Simulation summary

According to SevenNet-0+D3(BJ) (machine-learned potential), CdHgSTe [P3m1, trigonal] (+0.5% [0001] uniaxial strain) has an average volume per atom of 30.3 Å^3/atom. According to MACE-MPA-0 (machine-learned potential), Cd4CuGaO6 [P2/m] has an average volume per atom of 12.8 Å^3/atom. At the GGA-PBEsol level, SnSiO4 [F-43m, cubic] shows an average volume per atom of 22.4 Å^3/atom. According to r²SCAN, Na2La2Sn3O10 [I4/mmm, tetragonal] has an average volume per atom of 14.0 Å^3/atom. At the PET-OMAD-S (machine-learned potential) level, TiN [P63/mmc, hexagonal] shows an average volume per atom of 9.2 Å^3/atom. In the lab, TiN (Fm-3m) shows a volume of 9.49 Å³/atom (diffraction). According to rigid-ion Morse (force field), Mg2Ti3O8 [P63mc, hexagonal] (+1.5% [0001] uniaxial strain) has an average volume per atom of 11.3 Å^3/atom. At the GGA-PBE level, BiGaN2 [P3m1, trigonal] shows an average volume per atom of 16.9 Å^3/atom. According to GGA-PBEsol, MgZnSe2 [R3m, rhombohedral] has an average volume per atom of 24.3 Å^3/atom. At the GGA-PBEsol level, SrCaZn4Bi4 [P2/m] shows an average volume per atom of 27.6 Å^3/atom. According to MEAM (force field), L10 CuNi [P4/mmm] (+1% uniaxial strain along [100]) has an average volume per atom of 11.4 Å^3/atom. At the DFT-LDA level, Ni4SiGe3 [Pm, monoclinic] shows an average volume per atom of 12.5 Å^3/atom. According to revTPSS, InScO3 [Pm-3m, cubic] has an average volume per atom of 13.2 Å^3/atom.